DFT results

Calculations on SrMg₂H₆ (strontium magnesium hydride) in P4/mmm, tetragonal (at 8 GPa) with N12 yield a volume of 10.6 Å³/atom. Calculations on Lu₂PtO₂ (lutetium platinum oxide) in I4/mmm, tetragonal with r2SCAN yield a volume of 16.2 Å³/atom. With PBEsol, we obtain for ordered Cd₀.₇₅Zn₀.₂₅Te₀.₂₅S₀.₇₅ in Pmm2, orthorhombic a volume of 25.4 Å³/atom. Calculations on SrPt2Al9 in P6/mmm with PET-OMat-S (machine-learned potential) yield a volume of 19.4 Å³/atom. Calculations on HgSc4As4Se in R3m (-1.5% uniaxial strain along [11-20]) with r2SCAN yield a volume of 28.4 Å³/atom. Calculations on VRh in P2/m with SevenNet-l3i5 (machine-learned potential) yield a volume of 13.8 Å³/atom. When VRh (P4/mmm) is measured, the volume is 13.58 Å³/atom (diffraction). With PBEsol, we obtain for LaCuSi (lanthanum copper silicide) in P6̄m2, hexagonal a volume of 20.6 Å³/atom. As measured, LaCuSi (P63/mmc) has a volume of 21.41 Å³/atom (diffraction). With r2SCAN, we obtain for ordered PbSe₀.₅Te₀.₅ in P3m1, trigonal (at 0.5 GPa) a volume of 39.0 Å³/atom. With vdW-DF3-opt2, we obtain for SbSeTe in P1̄, triclinic a volume of 29.9 Å³/atom. With PET-MAD-S 1.6 (machine-learned potential), we obtain for B₂H₆Ra in R3m, rhombohedral a volume of 12.7 Å³/atom. Calculations on intermetallic Ir₂CuNi in I4̄m2, tetragonal with PET-OMat-S (machine-learned potential) yield a volume of 13.0 Å³/atom. Calculations on YSc3S8 in P1 with r2SCAN yield a volume of 20.5 Å³/atom. Calculations on Sr₂PtCoSi₂ (strontium platinum cobalt silicide) in P4̄m2, tetragonal with PBEsol yield a volume of 22.6 Å³/atom. Calculations on Ag2Cu2TiTe4 in I-42m with r2SCAN yield a volume of 26.6 Å³/atom. With PBEsol, we obtain for intermetallic HfMnAu₄ in C2/m, monoclinic a volume of 17.1 Å³/atom. With PBEsol, we obtain for intermetallic ScZrCoZn in P4mm, tetragonal a volume of 16.5 Å³/atom. Calculations on intermetallic YAl₂ in P6/mmm, hexagonal (biaxial ε∥ = +2%, (0001) plane) with MS-B86bl yield a volume of 21.6 Å³/atom. With r²SCAN+SOC, we obtain for In₂MgSSeTe₂ in P1, triclinic a volume of 31.8 Å³/atom. Calculations on SrSnPbTe₃ (strontium tin lead telluride) in Imm2, orthorhombic with PBEsol yield a volume of 33.8 Å³/atom. Calculations on ordered Zr₀.₅Ti₀.₅CoCuIn in P4̄m2, tetragonal with r²SCAN+SOC yield a volume of 15.0 Å³/atom. With r²SCAN-L, we obtain for intermetallic Pd₃Bi in Pmmn, orthorhombic a volume of 17.7 Å³/atom. With r2SCAN, we obtain for BeCdHgSe₃ (beryllium cadmium mercury selenide) in P3m1, trigonal a volume of 25.0 Å³/atom. With r²SCAN+SOC, we obtain for intermetallic PtAg₃ in Pm3̄m, cubic (+3% [111] uniaxial strain) a volume of 16.8 Å³/atom. Calculations on SrAl2P2 in R-3m with OFR2 yield a volume of 22.5 Å³/atom.